Simulation summary

Within PET-OMAD-S (machine-learned potential), Mg2SnGeP4 [I-4] is found to have a bulk modulus B of 62 GPa. LaYTl₂S₄ [P2/m] (+1.6% isotropic strain within the (001) plane) was studied in DFT (LDA), where its average volume per atom equals 26.3 Å³ per atom. Föppl-structure LiO (sheared by +3% between the [0001] and [112̄0] axes) was studied in DFT-PBEsol, where its min. optical phonon freq. at Γ (imag. as negative) equals 128.5 cm-1, its orientationally averaged electronic relative permittivity εr,∞ equals 3.159 and its directionally averaged long-wavelength refractive index equals 1.777. Within DFT-PBEsol, zinc-blende AlAs [F-43m] is found to have a lattice thermal conductivity (κxx + κyy + κzz)/3 at 300 K of 73.53 W/m-K and an average lattice thermal conductivity of the isotopically pure crystal at 300 K of 73.53 W/m-K. Measurements on AlAs (F-43m) find a thermal conductivity of 84 W/(m K) (bulk, approximate value). CaMg₂H₆ [P4/mmm] (+1.6% isotropic strain within the (110) plane) was studied in DFT-PBEsol, where its average volume per atom equals 11.9 Å³ per atom. Within hybrid DFT (HSE06), Sc₂HfInC [P4/mmm] ([110] axis strained uniaxially by +0.5%) is found to have an average volume per atom of 18.5 Å³ per atom. Within TM, CrZrWN₃ [P3m1] is found to have an average volume per atom of 10.2 Å³ per atom. Zn4Mg2Se4TeS [Cm] was studied in rMS-RPBEl (remark: doubtful), where its hole effective mass mh* harmonically averaged over directions equals 0.509 m₀. Within hybrid DFT (HSE06), BaCN₂ [R3̄m] (under biaxial strain of +1% in the (0001) plane, other dimensions fixed) is found to have an average distance from each atom to its closest neighbor of 1.631 angstrom, a shortest C nearest-neighbour distance of 1.231 angstrom and a d_max from C to its first coordination shell of 1.231 angstrom. Within DFT (r2SCAN), YAlO₃ [Pnma] (at 9 gigapascals) is found to have a d_max from Y to its first coordination shell of 2.548 angstrom and a relative change in volume ΔV/V0 of -3.910 %. CoCuTi₂ [Imm2] was studied in MACE-MPA-0 (machine-learned potential), where its formation energy equals -0.14 eV per atom. Within DFT (r2SCAN), YNi₂Cu₄ [I4/mmm] is found to have an average volume per atom of 13.3 Å³ per atom. Within HSE12s+SOC, HfAlSi [Fdd2] is found to have an average DOS within approximately ±0.2 eV of the Fermi level of 0.526 states/eV per atom. Within vdW-DF-C09, NbNi5 [Cmmm] is found to have a calculated band gap of 0.00 eV. Within DFT (r2SCAN), Sr₂Cu₃Ge [R3̄m] is found to have an average volume per atom of 19.8 Å³ per atom. Sr₂SiS₄ [Ama2] was studied in hybrid DFT (HSE06), where its min. optical phonon freq. at Γ (imag. as negative) equals 33.20 cm-1. VMo [Fd3̄m] was studied in SCAN, where its average DOS within approximately ±0.2 eV of the Fermi level equals 0.855 states/eV per atom and its mean Fermi speed equals 5.251 10⁵ m/s. Within DFT-PBEsol, MgGeO3 [R32] is found to have a static dielectric constant of 11.6. When MgGeO3 (Pbca) is measured, the static permittivity is 6.8 (polycrystal, microwave dielectric measurement). Sr2Zn2O2SeTe [P3m1] (on the lattice of Ba2Zn2O2SeTe) was studied in hybrid DFT (HSE06), where its calculated band gap equals 1.69 eV. Within r2SCAN+D3(BJ), ZnPS₃ [C2/m] is found to have a formation energy of -0.60 eV per atom. Within DFT-PBEsol, Sr₂YAgS₄ [P2/m] (at the lattice parameters of Sr₂YAgSe₄) is found to have a min. optical phonon freq. at Γ (imag. as negative) of -47.87 cm-1, an orientationally averaged electronic relative permittivity εr,∞ of 6.016 and a directionally averaged long-wavelength refractive index of 2.453. LuZn2SbSO5 [P1] was studied in DFT (LDA) (remark: doubtful: it includes the strain energy of another functional's geometry), where its formation energy equals -2.03 eV per atom. Within BEEF-vdW, SnSeTe [P3̄m1] (at the lattice parameters of TiSeTe) (remark: without LO-TO splitting) is found to have a highest-frequency Γ mode without LO–TO splitting of 251 cm-1. Within DFT-PBEsol, InNiSn [P4₂/mmc] is found to have a min. optical phonon freq. at Γ (imag. as negative) of 35.57 cm-1.